[PBE0@PBE] beta-Ga2Se3 (010), 5.8 Å film: theoretical minimum vertical band gap = 3.299 eV [lab value: bulk Ga2Se3 (β, Cc): band gap = 1.98 eV (300 K, electrical)]
[PBE] SnSi2Ge3 (P3m1), (11-20) surface, 8.0 Å film, hydrogen-capped: theoretical minimum vertical band gap = 1.163 eV
[HSE06@PBE] antifluorite Li2Se (110), 12.8 Å film: theoretical minimum vertical band gap = 4.000 eV
[LAK] 4H-Ge (0001), 20.0 Å film, hydrogen-capped: theoretical minimum vertical band gap = 0.590 eV
[r2SCAN] monoclinic ordered In0.25Ga0.75As0.25P0.25Sb0.5 (Cm): theoretical minimum vertical band gap = 0.243 eV
[LDA] monoclinic ordered Mg0.5Zn0.5O (010) (Cm), 6.6 Å film: theoretical minimum vertical band gap = 1.970 eV [lab value: Mg0.5Zn0.5O (alloy, P63mc): band gap = 4.5 eV (film)]
[PBE+D3(BJ)] trigonal MoSTe (P3m1), nanosheet, 2 layers (remark: doubtful: the gap is so narrow that the bands may be crossed or inverted): theoretical minimum vertical band gap = 0.528 eV
[optB88-vdW] α-O3Rh2: theoretical minimum vertical band gap = 0.981 eV [lab value: O3Rh2 (III, Pbca): band gap = 1.2 eV]